Computed values

compound	symmetry	case	theory	result	measured
PtSn4	Ccce	+0.5% biaxial strain in the (001) plane	DFT (r2SCAN)	lattice parameter along the a axis 6.496 Å; b-axis lattice constant 11.52 Å; cell length c 6.439 Å; volumetric mass density 9.232 g/cm³; average nearest-neighbor distance 2.808 Å; minimum first-shell coordination distance d_min of Pt 2.808 Å	PtSn4 (Ccce): a = 6.419 Å (298 K, Bond X-ray diffractometry, on the paper's own axes)
Cu₂InGaO₄	P-3m1	-	DFT (PBE)	lattice parameter along the a axis 3.189 Å; cell length c 11.68 Å; volumetric mass density 6.064 g/cm³; average nearest-neighbor distance 1.927 Å	-
Ga₄Al₂SbPAs₄	C2	-	DFT (PBEsol)	lattice parameter along the a axis 5.713 Å; b-axis lattice constant 17.08 Å; cell length c 5.715 Å; volumetric mass density 4.678 g/cm³; average nearest-neighbor distance 2.445 Å; lattice parameter β (conventional cell) 90.01 degrees	-
rock-salt ScN	-	-	DFT (PBE)	lattice parameter along the a axis 4.511 Å; volumetric mass density 4.267 g/cm³; average nearest-neighbor distance 2.255 Å	a = 4.501 Å (rock-salt, relaxed), density 4.21 g/cm³ (cubic, theoretical density)
Re₄As₆S₃	R3m	-	DFT (PBEsol)	lattice parameter along the a axis 6.968 Å; cell length c 17.13 Å; volumetric mass density 8.926 g/cm³; average nearest-neighbor distance 2.383 Å; minimum first-shell coordination distance d_min of S 2.318 Å; d_max from S to its first coordination shell 2.334 Å	-
NaCr₄F₁₃	I-4	-	PBE+U	lattice parameter along the a axis 9.135 Å; cell length c 4.976 Å	-
Mg₈S₇Se	P3m1	uniaxially strained by -1% along [1-100]	DFT (PBE)	lattice parameter along the a axis 4.031 Å; cell length c 26.45 Å; volumetric mass density 2.205 g/cm³; average nearest-neighbor distance 2.470 Å; minimum first-shell coordination distance d_min of Mg 2.460 Å; d_max from Mg to its first coordination shell 2.593 Å	-
GeSi2	C2/c	-3.6% biaxial strain in the (001) plane	DFT (PBE)	lattice parameter along the a axis 11.33 Å; b-axis lattice constant 6.543 Å; cell length c 7.567 Å; volumetric mass density 3.521 g/cm³; average nearest-neighbor distance 2.325 Å; minimum first-shell coordination distance d_min of Si 2.302 Å	-